Relaxed structures from a DFT study of Mn on Mo's site in MoS2 (R3m)

They can include metastable forms and reference structures, such as a clean host or a free molecule. Learned potentials proposed many of the starting structures, and made any amorphous part.

A periodic cell (MnMo15S32, charge -1, net moment 2 μB), relaxed in HSE06:
48
Lattice="6.3508 -3.6667 -6.1949 0 7.3333 -6.1949 6.3508 3.6667 6.1949" pbc="T T T"
S 6.374 -1.839 -7.688
S 4.776 0.937 -7.741
S 3.171 3.679 -7.742
S 6.346 3.672 -7.726
S 9.517 3.657 -7.747
S 7.932 6.401 -7.744
S 11.13 6.405 -7.692
Mo 4.787 -0.873 -6.197
Mo 3.192 1.846 -6.199
Mo 6.36 1.836 -6.198
Mo 9.517 1.843 -6.198
Mo 4.753 4.593 -6.198
Mo 7.942 4.582 -6.198
Mo 6.361 7.32 -6.198
Mo 9.499 7.298 -6.197
S 6.375 -1.838 -4.707
S 4.776 0.937 -4.654
S 3.172 3.679 -4.654
S 6.347 3.672 -4.668
S 4.754 6.423 -4.662
S 7.933 6.4 -4.65
S 11.129 6.403 -4.702
S 1.481 6.479 -4.74
S 7.946 0.93 -4.65
S 9.52 3.657 -4.65
S 1.595 4.598 -1.552
S 4.753 -0.908 -1.538
S 3.211 1.85 -1.543
S 6.376 1.829 -1.533
S 9.56 1.821 -1.529
S 4.771 4.585 -1.53
S 7.96 4.576 -1.534
S 6.356 7.309 -1.541
Mo 3.203 0.048 -0.001
Mn 12.599 0.058 -0.004
Mo 7.964 2.741 -0.002
Mo 1.661 2.79 -0.004
Mo 4.786 2.75 -0.002
Mo 6.367 5.489 -0.002
Mo 4.762 8.177 -0.004
Mo 7.927 8.207 -0.003
S 6.377 1.828 1.529
S 9.559 1.821 1.526
S 3.211 1.851 1.54
S 4.771 4.584 1.527
S 7.962 4.575 1.529
S 6.356 7.308 1.536
S 7.834 2.812 4.736

A periodic cell (MnMo15S32, charge -2, net moment 3 μB), relaxed in HSE06:
48
Lattice="6.3508 -3.6667 -6.1949 0 7.3333 -6.1949 6.3508 3.6667 6.1949" pbc="T T T"
S 6.354 -1.871 -7.676
S 4.772 0.926 -7.748
S 7.936 0.926 -7.748
S 3.192 3.668 -7.747
S 6.354 3.666 -7.73
S 9.515 3.668 -7.747
S 1.549 6.444 -7.666
S 4.773 6.411 -7.742
S 7.935 6.411 -7.742
S 11.159 6.443 -7.666
Mo 3.198 1.844 -6.199
Mo 6.355 1.828 -6.2
Mo 9.511 1.844 -6.199
Mo 4.767 4.582 -6.199
Mo 7.942 4.583 -6.199
Mo 6.355 7.316 -6.198
S 6.354 -1.871 -4.719
S 4.774 0.926 -4.65
S 6.354 3.665 -4.667
S 1.551 6.441 -4.725
S 4.774 6.409 -4.654
S 7.935 6.41 -4.654
S 11.158 6.441 -4.724
S 7.935 0.926 -4.65
S 3.194 3.667 -4.65
S 9.515 3.667 -4.649
S 3.19 1.841 -1.536
S 6.354 1.831 -1.53
S 9.518 1.841 -1.536
S 4.76 4.592 -1.532
S 7.947 4.592 -1.532
S 6.354 7.332 -1.534
Mn 0.004 0.013 -0.005
Mo 3.232 0.021 -0.002
Mo 9.477 0.02 -0.002
Mo 1.634 2.788 -0.002
Mo 4.771 2.756 -0.002
Mo 7.939 2.756 -0.002
Mo 11.075 2.787 -0.003
Mo 6.355 5.501 -0.002
Mo 4.749 8.196 -0.002
Mo 7.96 8.196 -0.002
S 3.191 1.841 1.534
S 6.355 1.83 1.527
S 9.518 1.841 1.534
S 4.759 4.592 1.529
S 7.95 4.592 1.528
S 6.354 7.33 1.532

A periodic cell (MnMo15S32, charge -3, net moment 4 μB), relaxed in HSE06 with forces of up to 0.21 eV/Å left:
48
Lattice="6.3508 -3.6667 -6.1949 0 7.3333 -6.1949 6.3508 3.6667 6.1949" pbc="T T T"
S 4.771 0.929 -7.75
S 6.357 -1.809 -7.714
S 7.935 0.935 -7.749
S 3.192 3.664 -7.75
S 6.346 3.663 -7.738
S 9.501 3.657 -7.743
S 1.595 6.419 -7.699
S 4.78 6.408 -7.743
S 7.924 6.405 -7.738
S 11.081 6.395 -7.707
Mo 3.203 1.846 -6.201
Mo 6.351 1.834 -6.202
Mo 9.506 1.841 -6.199
Mo 1.624 4.53 -6.197
Mo 11.073 4.536 -6.194
Mo 4.767 4.578 -6.2
Mo 7.926 4.574 -6.199
Mo 6.35 7.314 -6.197
Mo 9.47 7.33 -6.193
S 6.357 -1.811 -4.686
S 4.772 0.93 -4.65
S 6.346 3.662 -4.663
S 9.499 3.654 -4.651
S 1.597 6.416 -4.694
S 4.779 6.406 -4.652
S 7.921 6.402 -4.654
S 11.072 6.388 -4.674
S 7.934 0.936 -4.649
S 3.195 3.661 -4.649
S 3.188 1.84 -1.53
S 6.357 1.829 -1.528
S 9.529 1.824 -1.528
S 4.763 4.592 -1.532
S 7.948 4.591 -1.53
S 6.345 7.346 -1.525
Mo 3.249 0.009 -0.003
Mn 0.139 0.094 -0.007
Mo 1.632 2.806 -0.003
Mo 4.77 2.755 -0.001
Mo 7.946 2.751 -0.001
Mo 11.081 2.799 -0.003
Mo 6.353 5.506 -0.001
S 3.188 1.839 1.526
S 6.357 1.83 1.527
S 9.53 1.827 1.527
S 4.761 4.591 1.53
S 7.951 4.591 1.525
S 6.347 7.346 1.522

A periodic cell (MnMo15S32, charge +1), relaxed in DD-RSH-CAM:
48
Lattice="6.3508 -3.6667 -6.1949 0 7.3333 -6.1949 6.3508 3.6667 6.1949" pbc="T T T"
S 6.354 -1.874 -7.679
S 4.768 0.925 -7.729
S 7.943 0.926 -7.731
S 3.176 3.671 -7.728
S 6.351 3.67 -7.731
S 9.531 3.67 -7.729
S 4.768 6.416 -7.735
S 7.938 6.416 -7.735
S 11.159 6.45 -7.681
S 1.542 6.45 -7.682
Mo 4.774 -0.91 -6.193
Mo 6.354 1.839 -6.195
Mo 1.585 4.592 -6.197
Mo 4.767 4.585 -6.196
Mo 7.937 4.585 -6.198
Mo 3.178 7.324 -6.202
Mo 9.526 7.32 -6.194
S 6.357 -1.877 -4.715
S 4.766 0.923 -4.661
S 7.944 0.925 -4.663
S 3.173 3.671 -4.664
S 6.352 3.671 -4.659
S 9.531 3.672 -4.668
S 4.766 6.42 -4.662
S 7.936 6.414 -4.659
S 11.166 6.45 -4.718
S 1.548 6.45 -4.711
S 3.17 1.834 -1.545
S 6.356 1.836 -1.544
S 9.543 1.832 -1.537
S 4.768 4.582 -1.541
S 7.942 4.581 -1.538
S 6.356 7.338 -1.546
Mn 0.003 0.003 -0.003
Mo 6.355 0.01 -0.004
Mo 4.768 2.746 -0.005
Mo 7.945 2.745 -0.001
Mo 1.59 2.756 -0.005
Mo 3.185 5.499 -0.004
Mo 6.355 5.5 -0.004
Mo 9.525 5.499 -0.001
Mo 4.775 8.258 -0.007
S 3.172 1.835 1.534
S 6.354 1.835 1.537
S 9.54 1.831 1.541
S 4.769 4.582 1.533
S 7.939 4.581 1.535
S 6.354 7.337 1.539

A periodic cell (MnMo15S32, charge +1), relaxed in DD-RSH-CAM with forces of up to 0.11 eV/Å left:
48
Lattice="6.3508 -3.6667 -6.1949 0 7.3333 -6.1949 6.3508 3.6667 6.1949" pbc="T T T"
S 6.354 -1.819 -7.71
S 4.763 0.934 -7.739
S 7.943 0.934 -7.739
S 3.193 3.661 -7.742
S 6.353 3.667 -7.725
S 9.515 3.662 -7.742
S 1.599 6.417 -7.711
S 4.784 6.411 -7.747
S 7.924 6.411 -7.747
S 11.109 6.417 -7.712
Mo 4.745 -0.874 -6.197
Mo 3.178 1.837 -6.197
Mo 6.355 1.833 -6.195
Mo 1.621 4.55 -6.198
Mo 4.767 4.587 -6.197
Mo 7.942 4.587 -6.197
Mo 11.088 4.551 -6.198
Mo 3.232 7.328 -6.198
Mo 9.479 7.328 -6.2
S 6.354 -1.822 -4.685
S 4.764 0.933 -4.652
S 7.945 0.933 -4.653
S 3.192 3.662 -4.652
S 6.354 3.668 -4.664
S 9.517 3.662 -4.652
S 1.599 6.418 -4.685
S 11.11 6.418 -4.685
S 4.784 6.412 -4.648
S 7.926 6.412 -4.649
S 3.183 1.842 -1.534
S 6.354 1.837 -1.541
S 9.524 1.843 -1.534
S 4.768 4.585 -1.539
S 7.939 4.585 -1.538
S 6.354 7.332 -1.533
Mn 0.003 0.003 -0.005
Mo 6.355 0 -0.003
Mo 1.613 2.792 -0.002
Mo 4.772 2.752 -0.003
Mo 7.938 2.752 -0.003
Mo 3.18 5.503 -0.002
Mo 6.355 5.498 -0.004
S 3.186 1.842 1.53
S 6.355 1.836 1.534
S 9.523 1.841 1.529
S 4.77 4.584 1.533
S 7.939 4.584 1.533
S 6.354 7.331 1.527

A periodic cell (MnMo15S32, net moment 1 μB), relaxed in DD-RSH-CAM:
48
Lattice="6.3508 -3.6667 -6.1949 0 7.3333 -6.1949 6.3508 3.6667 6.1949" pbc="T T T"
S 6.353 -1.764 -7.733
S 4.762 0.951 -7.748
S 7.943 0.951 -7.748
S 6.352 3.676 -7.734
S 1.56 6.417 -7.701
S 4.771 6.408 -7.748
S 7.934 6.408 -7.748
Mn 6.353 -3.572 -6.207
Mo 4.753 -0.853 -6.205
Mo 7.954 -0.853 -6.205
Mo 3.183 1.846 -6.205
Mo 6.353 1.845 -6.204
Mo 9.525 1.846 -6.205
Mo 4.759 4.588 -6.205
Mo 7.947 4.588 -6.205
Mo 3.21 7.31 -6.204
Mo 9.497 7.309 -6.205
S 6.354 -1.763 -4.68
S 4.762 0.949 -4.66
S 7.944 0.949 -4.66
S 3.174 3.666 -4.659
S 6.353 3.676 -4.673
S 9.531 3.666 -4.659
S 1.558 6.418 -4.709
S 4.772 6.407 -4.661
S 7.935 6.407 -4.661
S 11.148 6.418 -4.708
S 3.177 7.332 -1.557
S 6.352 7.291 -1.552
S 9.527 7.331 -1.557
S 3.169 1.831 -1.536
S 6.352 1.829 -1.545
S 9.537 1.831 -1.536
S 4.76 4.571 -1.541
S 7.946 4.571 -1.541
S 4.795 10.084 -1.506
Mo 6.354 -0.007 -0.01
Mo 4.765 2.739 -0.01
Mo 7.942 2.739 -0.01
Mo 6.353 5.478 -0.01
Mo 4.779 8.178 -0.012
Mo 7.927 8.178 -0.012
S 3.17 1.832 1.518
S 6.353 1.828 1.526
S 9.536 1.831 1.518
S 4.759 4.57 1.523
S 7.947 4.57 1.523
S 6.353 7.292 1.53

A periodic cell (MnMo15S32, charge -1, net moment 2 μB), relaxed in DD-RSH-CAM with forces of up to 0.13 eV/Å left:
48
Lattice="6.3508 -3.6667 -6.1949 0 7.3333 -6.1949 6.3508 3.6667 6.1949" pbc="T T T"
S 6.371 -1.799 -7.702
S 4.775 0.947 -7.744
S 3.178 3.674 -7.744
S 6.347 3.672 -7.726
S 9.511 3.654 -7.749
S 1.531 6.447 -7.68
S 7.921 6.398 -7.748
S 11.095 6.383 -7.706
Mo 4.779 -0.851 -6.196
Mo 3.195 1.847 -6.199
Mo 6.359 1.839 -6.198
Mo 9.513 1.847 -6.198
Mo 4.756 4.591 -6.199
Mo 7.94 4.583 -6.198
Mo 6.361 7.32 -6.198
Mo 9.473 7.295 -6.197
S 6.371 -1.798 -4.693
S 3.18 3.673 -4.652
S 6.348 3.671 -4.669
S 1.528 6.446 -4.713
S 4.761 6.422 -4.661
S 11.092 6.382 -4.687
S 4.775 0.948 -4.65
S 7.947 0.935 -4.648
S 9.514 3.655 -4.648
S 7.922 6.398 -4.646
S 1.597 4.604 -1.553
S 4.761 -0.909 -1.539
S 3.212 1.847 -1.54
S 6.374 1.831 -1.532
S 9.558 1.825 -1.525
S 4.769 4.586 -1.527
S 7.958 4.577 -1.532
S 6.356 7.31 -1.536
Mo 3.216 0.042 -0.001
Mn 12.619 0.049 -0.005
Mo 7.961 2.743 -0.003
Mo 1.663 2.801 -0.004
Mo 4.783 2.75 -0.002
Mo 6.366 5.49 -0.002
Mo 4.751 8.169 -0.004
Mo 7.941 8.195 -0.002
S 3.211 1.848 1.537
S 6.375 1.83 1.528
S 9.557 1.824 1.523
S 4.769 4.585 1.524
S 7.961 4.577 1.528
S 6.356 7.309 1.532

A periodic cell (MnMo15S32, charge -2, net moment 3 μB), relaxed in DD-RSH-CAM:
48
Lattice="6.3508 -3.6667 -6.1949 0 7.3333 -6.1949 6.3508 3.6667 6.1949" pbc="T T T"
S 6.354 -1.827 -7.699
S 4.77 0.929 -7.748
S 7.938 0.929 -7.748
S 3.195 3.665 -7.748
S 6.354 3.665 -7.73
S 9.512 3.665 -7.747
S 1.587 6.424 -7.688
S 4.78 6.411 -7.745
S 7.928 6.411 -7.744
S 11.122 6.423 -7.687
Mo 3.205 1.848 -6.2
Mo 6.355 1.83 -6.2
Mo 9.505 1.849 -6.199
Mo 4.769 4.583 -6.199
Mo 7.94 4.583 -6.199
Mo 6.355 7.311 -6.198
S 6.354 -1.826 -4.693
S 6.354 3.664 -4.668
S 1.591 6.419 -4.702
S 4.78 6.41 -4.651
S 7.929 6.41 -4.651
S 11.118 6.418 -4.7
S 4.772 0.929 -4.649
S 7.937 0.929 -4.649
S 3.198 3.663 -4.649
S 9.511 3.664 -4.649
S 3.192 1.842 -1.532
S 6.354 1.832 -1.53
S 9.516 1.842 -1.532
S 4.76 4.591 -1.527
S 7.948 4.592 -1.528
S 6.354 7.331 -1.528
Mn 0.004 0.013 -0.005
Mo 3.246 0.015 -0.002
Mo 9.463 0.015 -0.003
Mo 1.637 2.798 -0.003
Mo 4.769 2.752 -0.002
Mo 7.941 2.752 -0.002
Mo 11.073 2.798 -0.003
Mo 6.355 5.504 -0.001
Mo 4.739 8.191 -0.001
Mo 7.971 8.191 -0.001
S 3.192 1.841 1.529
S 6.355 1.831 1.526
S 9.517 1.841 1.529
S 4.758 4.591 1.525
S 7.951 4.591 1.524
S 6.354 7.329 1.526

A periodic cell (MnMo15S32, charge -3, net moment 4 μB), relaxed in DD-RSH-CAM with forces of up to 0.17 eV/Å left:
48
Lattice="6.3508 -3.6667 -6.1949 0 7.3333 -6.1949 6.3508 3.6667 6.1949" pbc="T T T"
S 4.771 0.931 -7.751
S 3.194 3.663 -7.751
S 6.357 -1.796 -7.721
S 7.935 0.939 -7.75
S 6.345 3.663 -7.738
S 9.499 3.655 -7.744
S 1.605 6.413 -7.707
S 4.782 6.407 -7.743
S 7.921 6.404 -7.738
S 11.07 6.388 -7.717
Mo 3.203 1.846 -6.201
Mo 6.351 1.835 -6.201
Mo 9.506 1.841 -6.199
Mo 1.628 4.527 -6.197
Mo 11.069 4.534 -6.195
Mo 4.767 4.577 -6.2
Mo 7.925 4.573 -6.199
Mo 6.35 7.314 -6.197
Mo 9.467 7.326 -6.194
S 6.358 -1.799 -4.677
S 6.346 3.663 -4.663
S 9.496 3.652 -4.651
S 1.607 6.41 -4.685
S 4.781 6.405 -4.651
S 7.919 6.401 -4.655
S 11.062 6.382 -4.666
S 4.772 0.933 -4.649
S 7.934 0.94 -4.648
S 3.197 3.66 -4.648
S 3.188 1.84 -1.528
S 6.358 1.83 -1.527
S 9.53 1.824 -1.526
S 4.763 4.593 -1.531
S 7.948 4.591 -1.529
S 6.344 7.348 -1.523
Mo 3.253 0.007 -0.003
Mn 0.131 0.087 -0.006
Mo 1.633 2.811 -0.003
Mo 4.77 2.756 -0.001
Mo 7.947 2.751 -0.002
Mo 11.081 2.804 -0.003
Mo 6.354 5.507 -0.001
S 3.188 1.839 1.524
S 6.358 1.831 1.526
S 9.531 1.826 1.525
S 4.762 4.592 1.53
S 7.952 4.592 1.524
S 6.346 7.347 1.52

A periodic cell (MnMo15S32, atomic moments summing to 1.2 μB), relaxed in r2SCAN+rVV10:
48
Lattice="6.3508 -3.6667 -6.1949 0 7.3333 -6.1949 6.3508 3.6667 6.1949" pbc="T T T"
S 6.339 3.663 -7.753
S 11.12 6.425 -7.725
Mo 6.352 1.822 -6.204
Mo 4.754 4.591 -6.204
Mo 7.929 4.58 -6.205
Mo 11.092 4.579 -6.207
Mo 9.502 7.317 -6.206
Mn 12.602 7.283 -6.205
S 6.372 -1.938 -4.721
S 4.769 0.903 -4.651
S 3.164 3.683 -4.653
S 6.34 3.662 -4.653
S 11.12 6.423 -4.687
S 1.501 6.491 -4.719
S 7.936 0.909 -4.642
S 9.513 3.663 -4.648
S 4.755 6.425 -4.646
S 7.926 6.408 -4.64
S 4.756 -0.908 -1.57
S 7.924 -0.926 -1.575
S 6.363 1.836 -1.566
S 9.537 1.829 -1.564
S 3.207 1.856 -1.574
S 1.585 4.577 -1.574
S 4.768 4.596 -1.565
S 7.941 4.587 -1.563
S 11.119 4.571 -1.561
S 3.159 7.329 -1.568
S 6.348 7.348 -1.565
S 9.514 7.35 -1.56
S 0.02 1.732 -1.492
Mo 6.355 -0.004 -0.011
Mo 3.204 0.052 -0.01
Mo 7.947 2.747 -0.011
Mo 11.123 2.735 -0.008
Mo 1.645 2.755 -0.009
Mo 4.785 2.761 -0.011
Mo 3.168 5.497 -0.011
Mo 6.354 5.509 -0.012
Mo 9.528 5.502 -0.01
Mo 7.927 8.27 -0.009
S 6.364 1.835 1.546
S 9.534 1.828 1.547
S 4.769 4.596 1.544
S 7.942 4.587 1.543
S 6.348 7.345 1.546
S 3.209 1.855 1.555
S 7.852 2.825 4.703
